DFT results

[PBEsol] YInN2 (Pmn2_1, no. 31): volume = 16.6 Å^3/atom
[PBEsol] Cd3ZnSeTe3 (Cm, no. 8): volume = 31.0 Å^3/atom
[PBEsol] TaAu5 (P-62m, no. 189): volume = 16.9 Å^3/atom
[SOGGA] LaNbO4 (P2/c, no. 13): volume = 13.4 Å^3/atom; vs expt.: LaNbO4 (C2/c): volume 13.95 Å³/atom (diffraction)
[r2SCAN+D3(BJ)] Se4I4BrCl3 (P1, no. 1): volume = 36.8 Å^3/atom
[HSE06] SrCaAuP (F-43m, no. 216): volume = 24.8 Å^3/atom
[LDA] CsCl-type PdAl, (001) in-plane biaxial strain of +2.4% (remark: doubtful: the k-mesh, or the interpolation on it, may be too coarse): volume = 14.0 Å^3/atom
[PBEsol] CsCl-type TiCo: volume = 12.7 Å^3/atom
[HSE06] Ti2V3C4 (C2/m), at 12 GPa: volume = 9.6 Å^3/atom
[rigid-ion Morse (force field)] Sc2LiCuO4 (R-3m, no. 166), (1,1) superlattice: volume = 12.8 Å^3/atom
[r2SCAN+D3(BJ)] NbSn2S6 (R-3, no. 148): volume = 22.5 Å^3/atom
[PBEsol] Ag3PS4 (Pmn2_1, no. 31): volume = 20.6 Å^3/atom; vs expt.: volume 21.32 Å³/atom (diffraction)